First-principles data

Calculations on SbGa3N4 in Pm with DFT-PBE yield a calculated band-gap energy of 0.00 eV.

With DFT-PBE, we obtain for Ni2PdSn in Fm-3m (on the lattice of Ni2CuSn) a calculated band-gap energy of 0.00 eV.

Calculations on BaSrHf2O6 in Cmmm (-1.5% uniaxial strain along [100]) with HSE06@PBE yield a calculated band-gap energy of 5.43 eV.

With DFT-PBEsol, we obtain for ordered Hf0.25Zr0.75 in P63/mmc (+0.8% biaxial strain in the (0001) plane) a calculated band-gap energy of 0.00 eV.

With DFT-PBEsol, we obtain for TaNbCr4 in F-43m (+2% biaxial strain in the (001) plane, other dimensions held) a calculated band-gap energy of 0.00 eV.

With PBE0@PBE, we obtain for 4H-SiC (+3.6% biaxial strain in the (0001) plane, other dimensions held) a calculated band-gap energy of 3.57 eV. In the lab, unstrained SiC (4H polytype, P63mc) shows a band gap of 3.26 eV.

Calculations on ZrGe3O8 in C222 with DFT-PBE yield a calculated band-gap energy of 2.58 eV.

Calculations on ZrS2 in P21/c (-0.8% biaxial strain in the (010) plane) with GFN1-xTB (tight binding) yield a calculated band-gap energy of 0.74 eV. As measured, unstrained ZrS2 (1T octahedral layered, P-3m1) has a band gap of 1.68 eV.

With LDA (VWN), we obtain for CuCdInO3 in P3m1 a calculated band-gap energy of 0.00 eV.

With DFT (LDA), we obtain for TaSbO5 in I4mm (at 5 GPa) a calculated band-gap energy of 2.05 eV.

Calculations on a sheet of Sn2STe with PBE+SOC yield a calculated band-gap energy of 0.58 eV.

Calculations on Ni3Cu3Al2 in P-4m2 (-1% biaxial strain in the (110) plane) with DFT-PBE yield a calculated band-gap energy of 0.00 eV.

Calculations on cubic perovskite PbSnO3 in Pm-3m with HSEsol yield a calculated band-gap energy of 3.01 eV. When PbSnO3 (Fd-3m) is measured, the band gap is 2.8 eV (powder, UV-vis diffuse reflectance).

With revTPSS, we obtain for HfSiCSn in Pmm2 (on the lattice of GeSiCSn) a calculated band-gap energy of 0.00 eV.

With optB88-vdW, we obtain for PtNiSi in P63/mmc (remark: doubtful: it relaxed to a cell whose proportions differ from the given one's by over 8%) a calculated band-gap energy of 0.00 eV. Measurements on PtNiSi (P-62m) find a band gap of 0 eV (metallic, no gap).

With GW (G₀W₀@PBE), we obtain for cubic BaZrO3 in Pm-3m (-2.4% uniaxial strain along [110]) a calculated band-gap energy of 4.46 eV. As measured, unstrained BaZrO3 (perovskite, Pm-3m) has a band gap of 5.0 eV (powder, optical spectroscopy).

With HSE06@PBE, we obtain for a two-dimensional crystal of SnO (-0.8% biaxial strain in its plane) a calculated band-gap energy of 3.28 eV.

Calculations on SnGeSi2O8 in Cmm2 with GW (G₀W₀@PBE) yield a calculated band-gap energy of 4.67 eV.

Calculations on ZrTiO4 in Cmmm (+1.5% shear strain between [100] and [010]) with r2SCAN+rVV10 yield a calculated band-gap energy of 2.49 eV. When unstrained ZrTiO4 (alloy, Pbcn) is measured, the band gap is 3.65 eV (diffuse reflectance at room temperature).

With vdW-DF-cx, we obtain for ZrTa2Nb2N5 in R-3m a calculated band-gap energy of 0.00 eV.

Calculations on K4LiAlF8 in C2/m with PBE+D4 yield a calculated band-gap energy of 5.82 eV.

Calculations on SrHfO3 in Amm2 with DFT-PBEsol yield a calculated band-gap energy of 3.71 eV. Experiment gives SrHfO3 (cubic perovskite, Pm-3m) a band gap of 6.1 eV.

With DFT (LDA), we obtain for a sheet of InSe a calculated band-gap energy of 1.24 eV.

With DFT-HSE06, we obtain for Ga2AlNAs2 in P3m1 a calculated band-gap energy of 0.00 eV.

Calculations on ordered Cd0.5Zn0.5O in P-4m2 (-1.5% uniaxial strain along [100]) with DFT-PBEsol yield a calculated band-gap energy of 0.00 eV.

With HSE03, we obtain for Cu3AgN in Pm-3m a calculated band-gap energy of 0.00 eV.

With DFT-PBE, we obtain for Mg5Cd2O7 in I4/mmm (on the lattice of Mg5Zn2O7) a calculated band-gap energy of 1.56 eV.

Calculations on TeO3 in R-3c (at 10 GPa) with HSE06@PBE yield a calculated band-gap energy of 2.87 eV. In the lab, TeO3 (R-3c) at ambient pressure shows a band gap of 3.1 eV (reanalysis of a published diffuse reflectance spectrum).

With DFT (LDA), we obtain for ordered Cu3Sn0.5Ge0.5 in Pmm2 (+1% uniaxial strain along [001]) a calculated band-gap energy of 0.00 eV.

Calculations on HfGe5N8 in R-3m with rev-vdW-DF2 yield a calculated band-gap energy of 0.67 eV.

Calculations on GeCO4 in Cc with r2SCANh yield a calculated band-gap energy of 4.90 eV.

Calculations on BiP6 in C2/m (+0.5% uniaxial strain along [001]) with DFT (LDA) yield a calculated band-gap energy of 0.00 eV.